With HSE06+D3(BJ), we obtain for TaNSe (R-3m) a theoretical smallest direct gap of 0.734 eV.
Calculations on AuC2N3 (Cmcm) with RS-DDH yield a theoretical smallest direct gap of 3.473 eV.
Calculations on SrCu2Te2 (I4/mmm, no. 139) with PBEsol0 yield a theoretical smallest direct gap of 1.837 eV.
Calculations on HfZrPtS6 (Cm, no. 8) with evGW0@r2SCAN yield a theoretical smallest direct gap of 2.166 eV.
With HSE06, we obtain for KAcPH (P4/nmm, no. 129) a theoretical smallest direct gap of 1.556 eV.
Calculations on AlB3N4 (P-4m2, no. 115) with LDA yield a theoretical smallest direct gap of 3.381 eV.
Calculations on K2ThSnS4 (P2/m) with DSH yield a theoretical smallest direct gap of 2.622 eV.
With GW (G0W0 from HSE06), we obtain for In3GaAlN5 (R3m, no. 160) a theoretical smallest direct gap of 1.268 eV.
Calculations on Ga2Al2As3Sb (C2, no. 5) (-2% equibiaxial strain in (001)) with optB86b-vdW yield a theoretical smallest direct gap of 0.737 eV.
With HSE06, we obtain for Pb3Sn2ZnTe6 (C2/m, no. 12) a theoretical smallest direct gap of 0.791 eV.
Calculations on In2SnI4 (C2/m, no. 12) with LDA yield a theoretical smallest direct gap of 1.572 eV.
Calculations on Sr4SSe3 (R-3m) with HSE06 yield a theoretical smallest direct gap of 3.717 eV.
With HSE06, we obtain for chalcopyrite silver aluminium sulfide (-1.2% equibiaxial strain in (001)) a theoretical smallest direct gap of 3.193 eV, an energy relative to the unstrained cell of 1.275 meV/atom and a mean in-plane stress, positive in tension of -0.799 GPa. Experimentally, unstrained AgAlS2 (I-42d) has a band gap of 3.13 eV (single crystal, room-temperature gap).
With r²SCAN, we obtain for HgInBr (F-43m, no. 216) a theoretical smallest direct gap of 2.266 eV.
With ωB97X, we obtain for Mg2OS (Pmmn, no. 59) a theoretical smallest direct gap of 9.446 eV.
Calculations on MgZn4S5 (R3m) with rev-vdW-DF2 yield a theoretical smallest direct gap of 2.138 eV.